Computed values

[MACE-MPA-0 (machine-learned potential)] rhombohedral LaSc3O6 (R3): mean atomic volume = 13.0 Å^3/atom
[BEEF-vdW] tetragonal dipalladium silicide (Pd2Si) (P4/nmm): mean atomic volume = 15.1 Å^3/atom [experiment: Pd2Si (P-62m): volume = 13.94 Å³/atom (diffraction)]
[rVV10] trigonal Sn3S4Se2 (P3m1): hole effective mass m_h* harmonically averaged over directions = 0.790 m₀, VRH shear modulus G = 19.28 GPa, Young's modulus (Voigt–Reuss–Hill average) = 49.04 GPa, elastic stiffness c11 = 106.2 GPa, elastic stiffness c12 = 31.60 GPa
[r2SCAN+SOC] ScTi3Ag4 (I4mm): mean atomic volume = 17.6 Å^3/atom
[HSE] orthorhombic Ti3Cu (Immm) (remark: doubtful: it relaxed to a cell whose proportions differ from the given one's by over 8%): ΔH_f = 0.10 eV atom⁻¹
[GAM] Sc2Co3Ir3B4 (Cmmm): DOS near E_F (about ±0.4 eV) = 0.540 states/eV per atom, highest Gamma-point phonon wavenumber of the calculated cell = 848.2 cm-1
[HSE] tetragonal silver gallium ditelluride (AgGaTe2) (I-42d): computed E_g (direct) = 1.184 eV [experiment: band gap = 1.32 eV (chalcopyrite, direct)]
[vdW-DF2] hexagonal CoGeN2 (P6_3/mmc): elastic stiffness c33 = 356.3 GPa, elastic stiffness c44 = 80.87 GPa, VRH Poisson's ratio = 0.278, polycrystalline longitudinal elastic wave velocity v_l = 6.462 km s⁻¹, S-wave velocity of the polycrystalline material = 3.582 km s⁻¹, Debye temperature Θ_D from the average sound velocity = 527.6 K
[SevenNet-l3i5 (machine-learned potential)] hexagonal Mg2HfZn6 (P6/mmm) (remark: without LO-TO splitting): highest Γ-point phonon frequency = 202 cm-1
[GGA-PBEsol] monoclinic InB3P2As2 (Cm): theoretical density = 4.812 g/cm^3, average nearest-neighbor distance = 2.052 Å, unit-cell parameter a = 11.65 Å, b = 3.464 Å, c = 6.217 Å, conventional-cell β = 99.02 degrees
[r2SCAN+D3(BJ)] TiZrSSe3 (P3m1), on the lattice of TiMoSSe3: average nearest-neighbor distance = 2.539 Å, mean distance between the zirconium site and the 6 closest atoms = 2.623 Å
[HSE] rhombohedral TiNb5C3 (R3): computed electronic band gap = 0.00 eV
[r²SCAN] LiBaAs (P-6m2): unit-cell parameter a = 4.519 Å, c = 4.594 Å, theoretical density = 4.479 g/cm^3, average nearest-neighbor distance = 2.898 Å
[PET-OMat-S (machine-learned potential)] monoclinic niobium diarsenide (NbAs2) (C2/m), -1.5% biaxial strain in the (100) plane (remark: without LO-TO splitting): highest Γ-point phonon frequency = 271 cm-1 [experiment: unstrained NbAs2 (monoclinic, C2/m): highest zone-centre phonon = 300 cm⁻¹ (single crystal, 10 K, polarized Raman scattering)]
[PET-OMat-S (machine-learned potential)] tetragonal Ir2CuNi (I-4m2): min. optical phonon freq. at Γ (imag. as negative) = 128.0 cm-1
[GGA-PBEsol] rhombohedral ordered Mg0.4Zn0.6S0.8Te0.2 (R3m), -1.5% biaxial strain in the (0001) plane: min. optical phonon freq. at Γ (imag. as negative) = 21.00 cm-1
[PBEsol+DMFT] Sc2NiBi (Amm2): largest screened d-shell local moment in the paramagnetic phase = 0.050 μB, maximum equal-time d-shell moment = 1.009 μB, ratio of the quasiparticle effective mass to the band mass = 1.085
[DFT-LDA] NaCaLaF6 (P3), -1% biaxial strain in the (0001) plane: mean atomic volume = 12.3 Å^3/atom
[rVV10] trigonal Hf2ZrSnSe8 (P3m1), +2.4% shear strain between [11-20] and [0001]: strain energy per atom = 0.452 meV/atom, shear component of the stress tensor = 0.230 GPa
[TASK] tetragonal Sr2ScSbO6 (I4/m), -0.8% biaxial strain in the (110) plane: computed E_g (direct) = 5.039 eV
[GGA-PBEsol] tetragonal Pt4NbV3 (I4/mmm): DOS near E_F (about ±0.2 eV) = 0.661 states/eV per atom
[GAM] La2Y2O4TeSe (Amm2), -2% biaxial strain in the (001) plane: one-third of the trace of the high-frequency dielectric tensor = 7.012, direction-averaged n(0) = 2.648
[r²SCAN] trigonal Ga3P2As (P3m1), +1.5% biaxial strain in the (0001) plane: out-of-plane strain normal to (0001) = -0.615 %
[r²SCAN] monoclinic K2LaYO4 (P2/m), +3.38% shear strain between [010] and [001]: computed E_g (direct) = 4.040 eV